DFT results

Formula	Space group	System	Method	Average volume per atom [Å3/atom]	measured
Sn₂AuRh	P3̄m1	-	DFT-r2SCAN	20.6	-
NiLaGe	I4₁md	-	DFT-r2SCAN	21.1	-
AlMn₄B₄	Immm	-	DFT-r2SCAN	9.1	-
HgAg₂GeSeS₃	Cm	-	DFT-r2SCAN	23.9	-
SnMgK	P4/nmm	no spin	r²SCAN+rVV10	32.6	-
IrZr	Pmma	-	DFT-r2SCAN	18.3	IrZr (Pm-3m): volume = 18.26 Å³/atom (diffraction)
Mo₃Na₂F₂₀	P3̄	-	r²SCAN+U+rVV10	14.4	-
Pd₆B	C2	-	DFT-r2SCAN	14.0	-